First-principles data

## monoclinic Li₃SbNi₂O₆ [#15], +1.5% equibiaxial strain in (100), other strain components zero
DFT (PBE) results
magnetic moment: 0.3 μB/atom

## Sb₂SeTe₂, two-dimensional crystal, +0.75% uniaxial strain along the shortest lattice vector
WC results
computed smallest direct gap: 0.858 eV

## rhombohedral potassium niobium oxide [#160]
r2SCAN meta-GGA results
static dielectric constant: 33
experiment: KNbO3 (perovskite, Amm2): static permittivity = 700 (298 K)

## L12 Ni₃Au
DFT (PBEsol) results
formation energy: 0.1 eV/atom

## ScCl3, sheet
DFT (PBEsol) results
ionization potential: 8.1 eV

## Au3Ag3Sn2 [Pmm2]
MACE-MPA-0 (machine-learned potential) results
volume: 20 Å³/atom

## hexagonal Rh₅B₄ [#194]
DFT (PBEsol) results
lattice constant a: 3.314 Å
lattice constant c: 20.09 Å
density: 9.697 g/cm³
mean distance to the nearest neighbour: 2.119 Å
shortest distance from Rh to its first shell of neighbours: 2.068 Å
longest distance from Rh to its first shell of neighbours: 2.274 Å
experiment: a = 3.306, c = 20.394 Å (hexagonal), density = 9.6 g/cm³ (hexagonal, theoretical density from lattice)

## PdAuIn8 [C222]
DFT (PBEsol) results
density of states within about 0.2 eV of the Fermi level: 0.441 states/eV per atom

## InGaMgO4 [R3m]
SevenNet-0 (machine-learned potential) results
volume: 12 Å³/atom

## rhombohedral ordered Ga₀.₅In₀.₅N [#166]
DFT (PBE) results
bulk modulus: 178 GPa

## monoclinic ZrGeSi₂O₈ [#5]
DFT (PBEsol) results
remark: doubtful
hole mass (harmonic mean over directions): 3.323 m_e

## orthorhombic La₂TiO₅, +1% equibiaxial strain in (001)
r2SCAN meta-GGA results
hole mass (harmonic mean over directions): 2.619 m_e

## C15 ScAl₂
PET-OMat-S (machine-learned potential) results
lowest optical phonon at the zone centre (negative if imaginary): 164.3 cm⁻¹

## orthorhombic ZrSi (zirconium monosilicide) [#65], lattice parameters set to TiSi values
WC results
lowest optical phonon at the zone centre (negative if imaginary): 186.8 cm⁻¹

## monoclinic PdCo [#12]
DFT (PBE) results
density of states within about 0.2 eV of the Fermi level: 1.201 states/eV per atom
mean Fermi velocity: 2.574 10⁵ m/s
spin polarisation near the Fermi level: -78.63 %
largest spin moment on one atom: 1.925 μB
experiment: Co0.5Pd0.5 (alloy, Fm-3m): ordered moment = 1.97 μB (for Co, magnetic diffuse neutron scattering)

## rhombohedral Sb₂Te₃ (antimony(III) telluride) [#166]
PBE+D3(BJ) results
lowest optical phonon at the zone centre (negative if imaginary): 52.01 cm⁻¹